Simulation summary

At the DFT (r2SCAN) level, Zn6PdSc2 (space group C2/m) shows a volume of 16.2 Å³/atom.
At the hybrid DFT (HSE06) level, a (101)-oriented Ga2Te5 surface (space group I4/m) (20.6 Å film) shows a surface energy of 0.25 J/m2.
At the PET-MAD-S 1.6 (machine-learned potential) level, In6Ga12As3Bi2Sb13 (space group Cm) (close pair) shows an interaction energy of the pair (negative for attraction) of -0.039 eV.
At the DFT (r2SCAN) level, the (101) surface of Ti3IrRh2 (space group P4/mmm) (8.4 Å film) shows a mean distance to the nearest neighbour of 2.551 Å, a distance between the film's outermost nuclei of 7.669 Å and a shortest distance between two atoms of 2.517 Å.
At the hybrid DFT (HSE06) level, HgBaSe2 (space group Pmc21) shows a lattice constant a of 4.401 Å, a lattice constant b of 15.06 Å and a lattice constant c of 7.690 Å. When it is measured, a = 4.358, b = 14.881, c = 7.59 Å (153 K, diffraction, on the paper's own axes).
According to MS2, Mg2Cd2S2TeSe (space group Pm) (remark: doubtful: it includes the strain energy of another functional's geometry) has an energy of mixing from MgCdSSe and MgCdSTe in the Pmc21 structure of 8.344 meV/atom.
According to DFT-PBEsol, the (001) surface of RhCo4 (space group I4/mmm) (8.7 Å film) has a mean distance to the nearest neighbour of 2.411 Å, a distance between the film's outermost nuclei of 6.878 Å and a shortest distance between two atoms of 2.379 Å.
At the rVV10 level, a neutral missing S atom (v_S) (site 1 of 8) in TiZrHf2S8 (space group P3m1) (36-atom cell, from the pure elements) (remark: doubtful: the cell isn't fully relaxed) shows a formation energy of 3.54 eV.
At the vdW-DF-cx level, a Sb substitutional on Ge (Sb_Ge) in Ba4GeTeI2 (space group P2/m) (1 in 4) (remark: doubtful: it includes the strain energy of another functional's geometry) shows a substitution energy of -1.48 eV.
At the hybrid DFT (HSE06) level, a (0001)-oriented NiLi2O2 surface (space group P-3m1) (9.9 Å film) shows a calculated band gap of 3.14 eV.
According to DFT (r2SCAN), a (010)-oriented Zn2ZrSc surface (space group Cmcm) (9.3 Å film) has a work function of 3.96 eV.
At the mTASK level, a (110)-oriented AlCuPtTi surface (space group F-43m) (10.8 Å film) shows a work function of 3.91 eV.
At the DFT (r2SCAN) level, Au2Ag2Mg6Ba (space group Amm2) shows a mean distance from Au to its 8 nearest neighbours of 2.837 Å.
At the r²SCAN+D3(BJ)-ATM level, a neutral Si-on-Bi antisite (Si_Bi) (site 2 of 2) in La8SiBi5 (space group I-4) (28-atom cell, from the pure elements) (remark: doubtful: it includes the strain energy of another functional's geometry) shows a formation energy of 0.95 eV.
According to r²SCAN+rVV10, the (100) surface of LaNi9In2 (space group P4/mbm) (8.2 Å film) has a net magnetic moment of 0.33 μB/atom.
At the DFT (r2SCAN) level, the (010) surface of CaYO2Cl (space group C2/m) (3.9 Å film) shows a surface energy of 0.79 J/m2.